Computed values

formula, space group, system, functional, remark, result, experiment
Al3BO6, P-1, -, r²SCAN, -, volume per atom 8.2 Å^3/atom, -
LiMnAs, P4/nmm, -, r²SCAN+rVV10, -, volume per atom 17.1 Å^3/atom, volume = 18.72 Å³/atom (diffraction)
Mn4Rh3Pt, I4/mmm, (112) surface, r²SCAN, -, surface energy γ 2.24 J/m², -
Ni3Mo8N12, P312, -, r²SCAN, the magnetic order is undecided, net magnetization 0.05 μ_B/atom, -
TiAu6, P63/m, -, r²SCAN, -, theoretical density 16.97 g/cc; ΔE vs. competing phases 50 meV per atom; cohesive energy (E_coh) 3.77 eV/atom; electronic DOS g(EF) 0.46 per eV per atom, -
Cs4SiI3, I-43m, -, SCAN, -, calculated band gap Eg 1.74 eV, -
L10 iron platinum, -, (102) facet, r²SCAN, -, work function 4.22 eV, -
GeSb4Se4, P-3m1, -, r²SCAN+D4, -, theoretical density 5.87 g/cc; ΔE vs. competing phases 38 meV per atom; electronic DOS g(EF) 0.01 per eV per atom, -
Cr2Zn, P-3m1, (21-30) facet, r²SCAN, -, work function 4.43 eV, -
FeBe4Si, F-43m, -, r²SCAN, -, bulk modulus B 186 GPa, -
Ti2MoCrB8, R3m, -, HSE, -, calculated band gap Eg 0.00 eV, -
TiV2O4, P63mc, -, r²SCAN+U, not an altermagnet, current spin polarization along the optimal direction 0.00 %; maximal altermagnetic spin-splitting energy 0.00 eV; average AM spin splitting 0.000 eV, -
TiMn2Rh, F-43m, -, r²SCAN, -, volume per atom 14.6 Å^3/atom, -
ThMnZnSi, Cmcm, -, r²SCAN, -, calculated band gap Eg 0.00 eV, -
C5H4, P1, -, diffusion Monte Carlo on cohesion (with LDA's fixed nodes), -, DMC cohesive energy 5.38 eV/atom, -
SrLa2MnO6, Cmcm, -, HSE, -, formation energy from the elements -2.87 eV/atom, -